Calculated properties

LiNbO3-type O$_{3}$SnZn (R3c) was studied in r²SCAN, of the electrons alone, at long wavelengths, where its birefringence equals 0.035 and its RI equals 2.080.

Within r2SCAN, spinel CdFe$_{2}$O$_{4}$ is found to have a net spin moment of 0.00 μB per atom.

C$_{2}$F$_{6}$(001) (C2/m) was studied in r²SCAN+rVV10, where its ionization potential equals 9.73 eV.

Within HSE06, Na2Sn3O7 (Pnma) is found to have a calculated band gap E$_{g}$ of 3.67 eV.

Within r2SCAN, O$_{5}$PaTa (C2/c) is found to have a bulk modulus of 206 GPa.

Within r2SCAN, AlS$_{6}$Y$_{3}$(021) (Cmc2$_{1}$) is found to have a surface energy per unit area of 0.66 J/m2.

Within HSE06+MBD-FI (on r²SCAN+rVV10's structures), Sn3S4 (C2/m) (scheme: MBD-FI, parts: layers) is found to have an exfoliation energy at the HSE06+MBD-FI level of 24.6 meV/Å^2.

Nb$_{3}$Se$_{4}$ (P6$_{3}$/m) was studied in r²SCAN+D4, where its photon-energy span of the hyperbolic band equals 0.07 eV, its CIELAB chroma equals 10, its color coordinate L* equals 72, its a* value equals -6, its CIELAB yellow-blue coordinate b* equals 7 and its plasma energy (minimum over polarisation directions) equals 0.57 eV.

Within r²SCAN+rVV10, AsHg$_{2}$I$_{2}$ (P2$_{1}$/c) (spin-unpolarized) is found to have an enthalpy of formation of -0.21 eV atom⁻¹.

Within r²SCAN0, Ruddlesden–Popper Ba$_{3}$O$_{7}$Zr$_{2}$ is found to have an ε(0) of 32.2.

β-AuSe was studied in rev-vdW-DF2, where its cell volume per atom equals 23.4 Å3/atom. In the lab, it shows a volume of 23.02 Å³/atom (diffraction).

AcNaS$_{2}$ (R-3m) was studied in r2SCAN, where its shear elastic modulus equals 22 GPa and its Young's modulus E equals 55 GPa.

Within r2SCAN, Cu$_{2}$SiTe$_{3}$(110) (Cc) is found to have a surface energy per unit area of 0.35 J/m2.

CoF$_{5}$Sr (P2$_{1}$/c) was studied in r²SCAN+U, where its net spin moment equals 0.00 μB per atom.

Within r²SCAN+rVV10, C$_{3}$NbTi$_{5}$(10-1) (C2/m) is found to have a workfunction of 3.54 eV.

Bi$_{2}$GeTe$_{4}$ (R-3m) was studied in perturbation theory (r²SCAN), where its AMSET input high-frequency relative permittivity equals 29.4.

Within r2SCAN, FeMnSi$_{2}$ (P2$_{1}$) is found to have a maximum magnetic moment on an individual atom of 1.99 μ_B, a J$_{s}$ of 0.81 T and an abs(P(E$_{F}$)) of 68 %.

Within r2SCAN, GdO$_{3}$Sc (P6$_{3}$cm) (temperature: 300, grain: 20) (remark: without scattering by spins) is found to have a largest principal value of the r2SCAN BTE lattice thermal conductivity tensor at room temperature of 11.35 W/m-K, a lattice contribution to the thermal conductivity at room temperature (directional average, single isotope per element, r2SCAN + BTE) of 11.17 W/m-K, a BTE-calculated LTC along the a axis at room temperature using r2SCAN of 11.35 W/m-K, a b-axis κ$_{l}$ at room temperature obtained by solving the BTE with the r²SCAN functional of 11.35 W/m-K and a lattice thermal conductivity along [001] at room temperature obtained by solving the BTE with r2SCAN force constants of 10.22 W/m-K. When GdO3Sc (Pnma) is measured, the thermal conductivity is 3.5 W/(m K) (350 K, 3-omega).

Zr3GeO8 (P-43m) was studied in DD-r²SCANH with spin-orbit coupling, where its DD-r2SCANH minimum direct gap minus fundamental gap equals 0.03 eV.

BeCa$_{2}$N$_{2}$ (I4/mmm) was studied in r2SCAN, where its enthalpy of formation equals -1.16 eV atom⁻¹.

La5Ni4Cu2In11 (Cmmm) was studied in r2SCAN, where its bulk modulus equals 76 GPa.

Within r2SCAN, In$_{3}$Sr (P6$_{3}$/mmc) is found to have an enthalpy of formation of -0.43 eV atom⁻¹.

KO$_{6}$Te$_{2}$Y (Pnma) was studied in r2SCAN, where its largest principal value of the r2SCAN BTE lattice thermal conductivity tensor at room temperature equals 1.34 W/m-K.

Na$_{2}$Se$_{2}$(10-11) (P6$_{3}$/mmc) was studied in r2SCAN, where its surface energy per unit area equals 0.35 J/m2.

Within r²SCAN+U, F$_{3}$LiOV (P2$_{1}$) is found to have a bulk modulus of 44 GPa.

NaTc3As2 (P6/mmm) was studied in r2SCAN, where its cell volume per atom equals 17.7 Å3/atom.

hexagonal YGaO3 (P63cm) was studied in r2SCAN, where its calculated Kane energy at the minimum direct band gap equals 0.00 eV.

Within a photodiode's simulation (drift-diffusion, with HSE06's gap and carriers and r²SCAN's spectrum), BeP$_{4}$Si$_{2}$Zn (I-4) (remark: for evenly absorbed light, since the calculation absorbs none) is found to have a photodetector bandwidth of 82.26 GHz and a photocurrent density at saturation of 36501.3 A/cm².

Within r²SCAN+rVV10, In$_{3}$Pd$_{2}$(10-10) (P-3m1) is found to have a workfunction of 4.39 eV.

K2NiF4-type Ba$_{2}$O$_{4}$Sn was studied in r²SCAN, Reuss's bound at 300 K, where its B$_{R}$ (300 K, r2SCAN) equals 103.7 GPa.

Within Boltzmann equation in r²SCAN+rVV10, AgCuIn$_{2}$S$_{2}$Te$_{2}$ (C2) is found to have a coherence fraction κ$_{C}$/(κ$_{P}$ + κ$_{C}$) at room temperature in vdW-corrected r2SCAN of 4.99 %, a lattice thermal conductivity anisotropy ratio κ$_{max}$/κ$_{min}$ at room temperature (BTE, r2SCAN) of 1.55, a worst-direction phonon thermal conductivity k$_{ph}$ at room temperature (Boltzmann transport, r2SCAN) of 1.28 W/m-K, an average frequency-normalised phonon broadening at room temperature from r2SCAN including dispersion interactions of 3.3 % and a directionally averaged lattice thermal conductivity κ$_{L}$ at room temperature from the r2SCAN phonon BTE of 1.62 W/m-K.

Rb$_{2}$Te$_{3}$Zr (P2$_{1}$/c) was studied in AMSET without the carriers' screening of phonons (r²SCAN's bands fitted to HSE06's, with spin-orbit coupling), where its electron mobility at 600 K (AMSET) equals 7 cm2/V·s, its AMSET-calculated power factor (PF) at 600 K, maximised over electron concentration equals 4.2 μW/(cm K²), its AMSET-predicted Seebeck coefficient α at 600 K for 10¹⁹ cm⁻³ electron doping equals -394 uV/K, its peak dimensionless figure of merit for electron carriers at 600 K with an assumed phonon thermal conductivity κ$_{ph}$ equals 0.22, its electron mobility μ$_{e}$ at 600 K along the second-highest-mobility axis (AMSET) equals 2 cm2/V·s and its electron POP scattering rate at 600 K (undoped crystal) equals 321.3 per ps.